stannite Cu2ZnGeSe4 (space group I-42m) by PBE+D3 → Hill shear modulus 22.97 GPa, Young's modulus (Voigt–Reuss–Hill average) 62.00 GPa, elastic stiffness constant C11 86.37 GPa, elastic stiffness constant C12 58.10 GPa, elastic stiffness constant C13 60.81 GPa, elastic stiffness constant C33 85.77 GPa
GeSi5 (space group Pmma), -0.8% uniaxial strain along [010] by DFT-r2SCAN → distance from Si to its farthest first-shell neighbor 2.397 Å, mean ε_trans 0.157 %
1T-VTe2 (space group P-3m1), +3% uniaxial strain along [0001], other dimensions held by r²SCAN+rVV10 → DOS near EF (about ±0.2 eV) 0.638 states/eV per atom, Fermi velocity averaged over the Fermi surface 2.557 10⁵ m/s, spin polarization P close to the Fermi level 72.11 %, maximum site-projected spin moment 1.532 μ_B
trigonal Ag6TiCr2F18 (space group P-3m1) by PBE+U → theoretical k-mesh bandgap (can be wider than the actual bandgap, values under 0.1 eV given as 0) 0.00 eV
SnGeSe2, 2D form, uniaxial strain εxx = +2%, x ∥ shortest lattice vector by DFT (LDA) → theoretical Eg (direct) 1.106 eV
hexagonal BN (space group P-6m2), -1.5% (0001) biaxial strain by DFT (LDA) → effective mass of electrons 0.81 m_0
cubic ZrC (space group F-43m), cell parameters taken from SnC by WC → theoretical electronic band gap 0.40 eV
trigonal Te, ε_[11-20] = -0.75%, uniaxial by PET-OMAD-S (machine-learned potential) → volume 31.7 A^3/atom [experimental value: unstrained Te (P3121): volume = 33.94 Å³/atom (diffraction)]